RbAuBr3 (C2/m): theory against experiment

Volume. In the lab it is 33.93 Å³/atom (diffraction). Calculations give 36.54 Å³/atom with GGA-PBE, 37.1 Å³/atom with PBE0, 36.22 Å³/atom with PW91, 32.36 Å³/atom with GGA-PBEsol, 32.68 Å³/atom with SevenNet-0+D3(BJ) (machine-learned potential), 34.01 Å³/atom with r²SCAN and 32.43 Å³/atom with r²SCAN+rVV10.